orthorhombic CsInSnCl6 [P2_12_12_1]
functional: HSEsol
atomic volume: 30.4 Å3/atom

rhombohedral K4ZnP2 [R-3m]
functional: LAK
atomic volume: 34.1 Å3/atom
lab value: volume = 34.53 Å³/atom (diffraction)

cubic Ti2FeIr [Fm-3m]
functional: r²SCAN
atomic volume: 14.2 Å3/atom

Th3Zr2Pt5Sn5 [R3m]
functional: r²SCAN
atomic volume: 24.4 Å3/atom

rhombohedral rubidium oxide [R-3m]
functional: r²SCAN+rVV10
atomic volume: 27.1 Å3/atom
lab value: Rb2O (Fm-3m): volume = 25.52 Å³/atom (diffraction)

monoclinic LiMnN [P2_1/c]
functional: r²SCAN
atomic volume: 10.2 Å3/atom

Cu2SiSe3 [Cc]
functional: HSE06
atomic volume: 21.1 Å3/atom

rhombohedral Cu3Fe3O8 [R-3m]
functional: r²SCAN
atomic volume: 10.2 Å3/atom

Pd3Te4 [R-3m]
functional: vdW-DF-cx
atomic volume: 22.9 Å3/atom

orthorhombic K2Cu3FeS4 [C222]
functional: r²SCAN
atomic volume: 19.4 Å3/atom

cubic GdMgAgZn [F-43m]
functional: PBE
atomic volume: 21.3 Å3/atom

tetragonal Sr(HF2)F [P4/nmm]
functional: PBE
atomic volume: 14.2 Å3/atom

monoclinic vanadyl hydroxide [C2/c]
functional: r²SCAN
atomic volume: 8.5 Å3/atom

scheelite-type sodium bismuth tungstate [I-4]
functional: HSE06
atomic volume: 13.4 Å3/atom

Li3TlHg2Te4 [P-3m1]
functional: r²SCAN
atomic volume: 28.6 Å3/atom

Sr2BeH6 [Fm-3m]
functional: r²SCANh
atomic volume: 10.6 Å3/atom